## orthorhombic FrBi2F7 in Cmmm
r2SCAN results
V/N: 20 A^3/atom

## FrReO4 in I41/a
r2SCAN results
V/N: 23 A^3/atom

## monoclinic Ba6RhN2Cl3 in C2/m
r2SCAN+rVV10 results
V/N: 29 A^3/atom

## tetragonal Fr2TaOCl5 in I4mm
r2SCAN+rVV10 results
V/N: 30 A^3/atom

## Sc4AsSe4 in I4/m
r2SCAN results
V/N: 22 A^3/atom

## tetragonal ScRh2Sb in I4/mmm
r2SCAN results
V/N: 16 A^3/atom

## monoclinic Bi2O2(AsO4) in P21/c
r2SCAN results
V/N: 14 A^3/atom

## KY3Ag2Se6 in C2/m
r2SCAN+rVV10 results
V/N: 26 A^3/atom

## CsMnInF6 in Imma
r2SCAN+U results
V/N: 18 A^3/atom

## orthorhombic ScHf3Co2 in Pmc21
r2SCAN results
V/N: 18 A^3/atom

## Sr6Co3FeO12 in C2
r2SCAN+U results
V/N: 13 A^3/atom

## tetragonal RbInSnCl4 in I4mm
r2SCAN+rVV10 results
V/N: 34 A^3/atom

## Ca2AcSbO6 in Pc
r2SCAN results
V/N: 14 A^3/atom

## orthorhombic Y3RuGa in Fmmm
r2SCAN results
V/N: 24 A^3/atom

## TlCeSiS4 in P-1
r2SCAN+rVV10 results
V/N: 25 A^3/atom

## FrRuF6 in R-3m
r2SCAN results
V/N: 19 A^3/atom

## C19H14N2O2 in P-1
r2SCAN+rVV10 results
V/N: 10 A^3/atom

## orthorhombic Ba2MgUSe5 in Cmc21
r2SCAN+rVV10 results
V/N: 30 A^3/atom

## cubic AgMn7O12 in Im-3
r2SCAN+U results
V/N: 10 A^3/atom

## monoclinic Sc2NiPtSb2 in Pm
r2SCAN results
V/N: 20 A^3/atom

## orthorhombic MnSbO2(PO4) in Pbcn
r2SCAN+U results
V/N: 11 A^3/atom

## Mg3CoPt12 in P4/mmm
r2SCAN results
V/N: 15 A^3/atom

## monoclinic ordered GeI0.5Cl1.5 in C2/m
r2SCAN+rVV10 results
V/N: 30 A^3/atom

## Na3Co(NO2)6 in R-3
r2SCAN+U results
V/N: 12 A^3/atom
observed: volume = 11.70 Å³/atom (10 K, diffraction)

## tetragonal Ca2Ag4Ga3Sn in P-4m2
r2SCAN results
V/N: 22 A^3/atom

## Sr2Pd6AuSb in C2/m
r2SCAN results
V/N: 22 A^3/atom

## MgP4O6Cl10 in P-1
r2SCAN+rVV10 results
V/N: 22 A^3/atom
observed: volume = 23.18 Å³/atom (diffraction)

## cubic Fr2BiCuCl6 in Fm-3m
r2SCAN+rVV10 results
V/N: 29 A^3/atom

## hexagonal Rh2Zn4GeSi in P-6m2
r2SCAN results
V/N: 15 A^3/atom

## orthorhombic ErCuP2 in Pnma
r2SCAN results
V/N: 17 A^3/atom

## cubic scandium carbonate in I213
r2SCAN results
V/N: 12 A^3/atom

## monoclinic LiPdPaTe3 in P21/m
r2SCAN+rVV10 results
V/N: 26 A^3/atom